First-principles data

Within r²SCAN+rVV10, rhombohedral Hf$_{2}$SnS$_{3}$Se$_{3}$ in R3 is found to have a directional harmonic mean hole mass ⟨1/m$_{h}$*⟩⁻¹ of 0.345 m_e.
Within DFT-PBEsol, orthorhombic ordered Ga$_{0.6}$Al$_{0.4}$As$_{0.8}$Sb$_{0.2}$ in Imm2 (remark: without LO-TO splitting) is found to have a highest Γ-point phonon frequency of 370 cm^-1.
Within DFT-PBEsol, trigonal ZrSi$_{4}$C$_{5}$ in P3m1 is found to have an electron effective mass m* of 0.70 m_e.
rhombohedral Ni$_{2}$Ag$_{3}$ in R$\bar{3}$m (constrained to the Pt$_{2}$Ag$_{3}$ lattice) was studied in DFT-PBEsol, where its D(E) averaged from about 0.2 eV below to about 0.2 eV above E$_{F}$ equals 0.985 states/eV per atom, its near-E$_{F}$ spin polarization equals -46.94 % and its maximum local spin moment equals 0.318 μB.
Within HISS, monoclinic ordered Zr$_{0.5}$Ti$_{0.5}$Te$_{3}$ in Pm is found to have a theoretical band gap of 0.00 eV.
Within HSE12s, tetragonal LuAg$_{2}$GaS$_{4}$ in I$\bar{4}$ is found to have a theoretical band gap of 2.87 eV.
Within HSE06+D3(BJ), Cu2TeI2Br4 in P-1 is found to have a theoretical band gap of 2.03 eV.
trigonal W$_{3}$S$_{5}$Se in P3m1 was studied in GFN1-xTB (tight binding) (remark: doubtful: it relaxed to a cell whose proportions differ from the given one's by over 8%), where its electron effective mass m* equals 0.60 m_e.
Within r²SCAN-L, tetragonal Nb$_{3}$In in P4/mmm is found to have a V/N of 19.0 Å^3/atom. Experimentally, Nb3In (Pm-3n) has a volume of 18.64 Å³/atom (diffraction).
Within PET-OMat-S (machine-learned potential), Nb6NiPt in Pm-3 is found to have a lowest optical-branch frequency at the BZ center (negative for an imaginary mode) of 114.2 cm^-1.
Within DFT-PBEsol, cubic MgCd$_{2}$Nd in Fm$\bar{3}$m is found to have a ρ of 6.896 g cm⁻³, a ⟨d$_{NN}$⟩ of 3.133 Å, a unit cell dimension a of 7.236 Å, an average distance from Mg to its 8 nearest neighbors of 3.133 Å and an average distance from Cd to its 8 nearest neighbors of 3.133 Å.
trigonal NiIr$_{2}$ in P$\bar{3}$m1 was studied in RPA@PBEsol (remark: doubtful: it includes the strain energy of another functional's geometry), where its E$_{f}$ equals 0.04 eV/atom.
Within r²SCAN+D3(BJ)-ATM, Pd5SnSe2 in I4/mmm (-3% biaxial strain in the (001) plane) is found to have a D(E) averaged from about 0.2 eV below to about 0.2 eV above E$_{F}$ of 0.335 states/eV per atom, an E(ε) − E(0) of 17.69 meV/atom and a mean biaxial stress (tension positive) of -5.837 GPa.
Within BLYP, tetragonal AgIn$_{3}$Sb$_{2}$Te$_{2}$ in P$\bar{4}$m2 (under biaxial strain of +1% in the (001) plane) is found to have an E(ε) − E(0) of 0.957 meV/atom and a mean biaxial stress (tension positive) of 0.405 GPa.
Within r²SCAN0, InGa2Al2N5 in Cm is found to have a theoretical band gap of 3.82 eV.
hexagonal Hf$_{4}$InGeN$_{2}$ in P$\bar{6}$m2 (constrained to the Hf$_{4}$InSnN$_{2}$ lattice) was studied in DFT-PBEsol, where its bulk resistivity at room temperature equals 28.7 μΩ cm.
Within MACE-MPA-0+D3(BJ) (machine-learned potential), monoclinic SrCaLi$_{2}$HfSe$_{5}$ in Cm is found to have an arithmetic mean of the Voigt and Reuss shear moduli of 28.00 GPa, a polycrystalline Young's modulus (Hill) of 70.92 GPa, a maximum phonon frequency at Γ (simulation cell) of 445.0 cm^-1, a mixing enthalpy with respect to C2/m Sr$_{2}$Li$_{2}$HfSe$_{5}$ and C2/m Ca$_{2}$Li$_{2}$HfSe$_{5}$ of 2.736 meV/atom, a VRH Poisson's ratio of 0.266 and a polycrystalline P-wave velocity of 4.093 km/s.
Within DFT-PBEsol, rhombohedral SnPb$_{3}$Se$_{3}$Te in R3m (remark: doubtful) is found to have an ε(0) of 23.3.
monoclinic Zn2MgSTeSe in C2, No. 5 was studied in optB88-vdW, where its directional harmonic mean hole mass ⟨1/m$_{h}$*⟩⁻¹ equals 0.340 m_e.
rhombohedral ordered Mg$_{0.5}$Hg$_{0.25}$Zn$_{0.25}$S in R3m was studied in DFT-HSE06, where its theoretical band gap equals 2.11 eV.
tetragonal BeCuGe$_{2}$As$_{4}$ in I$\bar{4}$2m was studied in PET-OMat-S (machine-learned potential), where its bulk modulus B equals 66 GPa.
Within EAM (force field), rhombohedral Ti$_{3}$Mo$_{4}$ in R$\bar{3}$m is found to have a V/N of 16.3 Å^3/atom.
Within DFT (LDA), tetragonal CuGa$_{2}$AsS$_{2}$ in I$\bar{4}$m2 is found to have a V/N of 19.4 Å^3/atom.
Within DFT-PBEsol, hexagonal Ca$_{3}$SeC$_{3}$ in P$\bar{6}$m2 (under biaxial strain of +2% in the (0001) plane) is found to have an E(ε) − E(0) of 7.223 meV/atom and a mean biaxial stress (tension positive) of 3.159 GPa.
trigonal CaBiAsO$_{6}$ in P312 was studied in DD-r²SCANH, where its theoretical direct band gap equals 4.458 eV.
Within DFT-r2SCAN, hexagonal GeCu in P6$_{3}$/mmc is found to have an E$_{f}$ of 0.12 eV/atom.
Within r²SCAN-L, FeAu3 in Pmmn is found to have a D(E) averaged from about 0.2 eV below to about 0.2 eV above E$_{F}$ of 0.641 states/eV per atom, a near-E$_{F}$ spin polarization of -53.30 % and a maximum local spin moment of 3.125 μB. When FeAu3 (alloy, Fm-3m) is measured, the ordered moment is 3 μB (for Fe, SQUID magnetometry).
tetragonal Ba$_{2}$CrNbS$_{4}$O$_{2}$ in I4/mmm was studied in DFT-r2SCAN (remark: not the ground state), where its ρ equals 4.950 g cm⁻³, its ⟨d$_{NN}$⟩ equals 2.392 Å, its unit cell dimension a equals 7.031 Å, its unit-cell edge length c equals 7.869 Å, its average distance from O to its 2 nearest neighbors equals 1.967 Å and its average distance from S to its 2 nearest neighbors equals 2.486 Å.
trigonal InGa$_{5}$P$_{3}$Sb$_{3}$ in P3m1 (P = 2 GPa) was studied in DFT-r2SCAN, where its lowest optical-branch frequency at the BZ center (negative for an imaginary mode) equals 26.16 cm^-1.
trigonal In$_{3}$Al$_{3}$PAs$_{5}$ in P3m1 was studied in DFT-PBEsol, where its E$_{f}$ equals -0.30 eV/atom.
Within DFT-PBEsol, rhombohedral CGe$_{2}$Si$_{5}$ in R3m is found to have a D(E) averaged from about 0.2 eV below to about 0.2 eV above E$_{F}$ of 0.112 states/eV per atom.
Within BEEF-vdW, GeBiTe2Se in C2 (+1% biaxial strain in the (001) plane) is found to have a theoretical band gap of 0.43 eV.